Simulation summary

When GeS2 [Ibam] ((001) biaxial strain, ε = -2.4%) is calculated with DFT-LDA, the calculated band gap is 1.50 eV. In experiments on unstrained GeS2 (amorphous), the optical gap is 3.2 eV (298 K, approximate).
When SnZnSeTe [Pm] ((001) biaxial strain, ε = -1%) is calculated with revPBE, the calculated band gap is 0.00 eV.
We ran r²SCANh on MgGeSb2 [Pna2_1] ((001) biaxial strain, ε = -0.5%) and found that its calculated band gap is 1.03 eV.
We ran HSE06@PBE on GeSi3O8 [P-4] (uniaxial ε_[100] = +3%, ε_⊥ = 0) and found that its calculated band gap is 7.00 eV.
When w-AlN is calculated with PBEsol0, the calculated band gap is 6.32 eV. Measurements on it find a band gap of 6.2 eV (2H, 300 K).
When cassiterite (SnO2) is calculated with optB88-vdW (remark: doubtful: the gap is so narrow that the bands may be crossed or inverted), the calculated band gap is 0.06 eV. When SnO2 (P42/mnm) is measured, the band gap is 3.7 eV (rutile, 0 K).
When Ga2Al2P3As [Amm2] is calculated with GW (G0W0@PBE), the calculated band gap is 1.99 eV.
When 1T-PdSe2 is calculated with rVV10, the calculated band gap is 0.00 eV. In experiments on PdSe2 (layered pentagonal, Pbca), the band gap is 0.49 eV (300 K, photoconductor spectral response).
When body-centered tetragonal In is calculated with revPBE, the calculated band gap is 0.00 eV. Experiment gives it a band gap of 0 eV (a metal, no gap).
We ran optB88-vdW on MgZnO2 [P-4m2] ((001) biaxial strain, ε = -0.75%) and found that its calculated band gap is 2.06 eV. Experimentally, Mg0.5Zn0.5O (alloy) has a band gap of 4.5 eV (film, metastable solid solution).
When α-GeTe [R3m] (-1.5% biaxial strain in the (0001) plane) is calculated with WC, the calculated band gap is 0.35 eV. Measurements on unstrained GeTe (R3m) find an optical gap of 0.8 eV (crystalline, approximate absorption edge, probably Burstein-shifted above the true gap).
We ran HSE06 hybrid DFT on Pb2HfTiO6 [Pmm2] and found that its calculated band gap is 3.59 eV.
When K2PtC2 [P-3m1] is calculated with DFT (PBE), the calculated band gap is 0.92 eV.
We ran HSE06@PBE on HfSn3O6 [P4/mmm] (at 2 GPa) and found that its calculated band gap is 2.82 eV.
When Li13Sn5 [P-3m1] (at 6 GPa) is calculated with DFT (PBEsol), the calculated band gap is 0.00 eV.
When Sn2PtS5Se [Cm] ((100) biaxial strain, ε = +3%) is calculated with HSE06@PBE, the calculated band gap is 1.51 eV.
We ran MS2 on RhAl [P63/mmc] and found that its calculated band gap is 0.00 eV.
We ran DFT (PBEsol) on B2 TiRu [Pm-3m] (at 5 GPa) and found that its calculated band gap is 0.00 eV. Measurements on TiRu (B2, Pm-3m) at ambient pressure find a band gap of 0 eV (a metal, no gap).
When SnC3 [P-4m2] (uniaxial ε_[001] = +1.6%, ε_⊥ = 0) is calculated with r2SCAN meta-GGA (remark: doubtful: the gap is so narrow that the bands may be crossed or inverted), the calculated band gap is 0.11 eV.
When Pt3Pd4NiSi8 [Pm] (uniaxially strained by +3% along [100]) is calculated with DFT-LDA, the calculated band gap is 0.00 eV.
When Al3As2PO12 [C2] is calculated with PBE0@PBE, the calculated band gap is 6.82 eV.
When CoFe [Cmmm] (+1% uniaxial strain along [001]) is calculated with vdW-DF, the calculated band gap is 0.00 eV. Measurements on unstrained CoFe (phase not stated) find a band gap of 0 eV (metallic, no gap).
When Li7TaO6 [R3] (+1.5% biaxial strain in the (0001) plane, other dimensions held) is calculated with HSE06@PBE, the calculated band gap is 6.26 eV.
We ran HSE06@PBE on GeSiN2O [Cm] (uniaxially strained by -1.2% along [001]) and found that its calculated band gap is 5.19 eV.